Simulation summary

Crystal & Symmetry & Case & Functional & Remark & Result & experiment \\
\hline
CdZr$_{2}$Mo & P4/mmm & - & DFT-PBEsol & - & density of states N(E) averaged over approximately E$_{F}$ ± 0.2 eV 0.840 states/eV per atom & - \\
AuSi$_{4}$Sb$_{2}$ & C2/m & +2% biaxial strain in the (001) plane, other dimensions held & mBEEF & - & density of states N(E) averaged over approximately E$_{F}$ ± 0.2 eV 0.338 states/eV per atom & - \\
Mn$_{3}$Ge & Pm$\bar{3}$m & +1.5% uniaxial strain along [001] & WC & - & density of states N(E) averaged over approximately E$_{F}$ ± 0.2 eV 1.129 states/eV per atom; mean carrier speed at the Fermi energy 1.867 10⁵ m/s; spin polarisation near the Fermi level 61.89 %; largest on-site spin moment 1.664 μB; MAE (positive for easy axis) -0.031 meV atom⁻¹; magnetocrystalline anisotropy constant K (K > 0 for an easy axis) -0.416 MJ/m³ & unstrained Mn3Ge (D0_22, I4/mmm): magnetic anisotropy constant = 0.91 MJ/m³ (298 K); unstrained Mn3Ge (hexagonal, P63/mmc): ordered moment = 2 μB (for Mn, neutron diffraction) \\
TaNb$_{2}$MoCo$_{8}$ & P3m1 & - & PBEsol+SOC & - & computed electronic band gap 0.0 eV & - \\
Li$_{2}$CaGe & Fm$\bar{3}$m & - & OFR2 & - & volume 17 Å³/atom & - \\
ZrNbTi2V2Ru2 & P-4m2 & - & PET-OMat-S (machine-learned potential) & - & bulk elastic modulus 146 GPa & - \\
Mg$_{2}$Y$_{3}$Ga & P$\bar{3}$m1 & - & DFT-PBEsol & - & bulk elastic modulus 52 GPa & - \\
Hf$_{3}$Co & Cmcm & - & r2SCAN+rVV10 & doubtful: it includes the strain energy of another functional's geometry & formation energy -0.2 eV per atom & - \\
EuMg$_{5}$ & Cmmm & - & hybrid DFT (HSE06) & not the ground state & volume 26 Å³/atom & EuMg5 (P63/mmc): volume = 28.07 Å³/atom (diffraction) \\
Pt$_{8}$GaGe$_{2}$ & Immm & - & PET-OMat-S (machine-learned potential) & - & lowest zone-centre optic mode frequency (negative when imaginary) 42.49 cm⁻¹ & - \\
Al$_{3}$Te$_{2}$Se$_{2}$ & C2/m & -0.75% biaxial strain in the (100) plane & vdW-DF3-opt2 & - & density of states N(E) averaged over approximately E$_{F}$ ± 0.2 eV 0.221 states/eV per atom & - \\
Pd$_{2}$In$_{3}$Bi & Fmm2 & - & DFT-PBEsol & without LO-TO splitting & top zone-centre optical mode 194 cm⁻¹ & - \\
Mg$_{2}$Pb$_{5}$Se$_{2}$Te$_{5}$ & R3m & - & DFT (r2SCAN) & - & volume 40 Å³/atom & - \\
Ir$_{7}$Al$_{3}$ & C2/m & +2% biaxial strain in the (010) plane & DFT (r2SCAN) & doubtful: two programs disagree under PBEsol & maximum first-shell bond length around iridium 3.112 Å & - \\
Ba$_{2}$BiNbO$_{6}$ & C2/m & - & hybrid DFT (HSE06) & - & computed E$_{g}$^dir 3.172 eV & Ba2BiNbO6 (double perovskite, R-3): smallest direct gap = 3.24 eV (film, UV-vis transmission and reflection) \\
HfTiMo2O10 & P-1 & +1.6% uniaxial strain along [001] & DFT-PBEsol & - & volume 16 Å³/atom & - \\
YRuIr & Imma & - & PBEsol+DMFT & - & largest persistent d-electron local moment in the paramagnet 0.186 μB; maximum instantaneous local moment of a d shell 1.564 μB; quasiparticle mass renormalization 1.136 & - \\
CuNbO3 & P21/c & -0.8% biaxial strain in the (100) plane & hybrid DFT (HSE06) & - & computed E$_{g}$^dir 2.023 eV; median photon energy hν for optical transitions 6.009 eV & unstrained CuNbO3 (C2/m): smallest direct gap = 2.09 eV (powder, diffuse reflectance) \\
Ca$_{2}$NiGe$_{2}$ & C2/m & - & MACE-MPA-0 (machine-learned potential) & without LO-TO splitting & top zone-centre optical mode 216 cm⁻¹ & - \\
FeGa$_{6}$Ge$_{2}$ & P$\bar{6}$2m & - & hybrid DFT (HSE06) & without LO-TO splitting & top zone-centre optical mode 257 cm⁻¹ & - \\
wurtzite ZnSe & P6$_{3}$mc & -1.5% uniaxial strain along [1-100] & HISS & - & computed E$_{g}$^dir 2.869 eV; reciprocal of the direction-averaged inverse hole effective mass 0.386 mₑ; E$_{strain}$ 1.367 meV atom⁻¹; stress along the uniaxial loading direction (positive for tension) -1.280 GPa & unstrained ZnSe (phase not stated): hole mass = 0.6 m_e (300 K, zincblende and wurtzite not distinguished); unstrained ZnSe (wurtzite, P63mc): band gap = 2.8 eV (300 K, direct) \\
Sc$_{2}$NbB$_{6}$ & P6/mmm & +1.8% shear strain between [11-20] and [1-100] & SCAN+rVV10 & - & computed electronic band gap 0.0 eV & - \\
Ti$_{3}$C$_{2}$Si & P6$_{3}$/mmc & +2.25% shear strain between [11-20] and [0001] & DFT (r2SCAN) & - & average nearest-neighbor distance 2.191 Å; d$_{min}$(C–first shell) 2.079 Å; maximum first-shell bond length around carbon 2.200 Å & - \\
Ag2ZnAlTe4 & Fmm2 & - & hybrid DFT (HSE06) & doubtful: it includes the strain energy of another functional's geometry & energy relative to the ordered I$\bar{4}$ structure -5.604 meV atom⁻¹ & - \\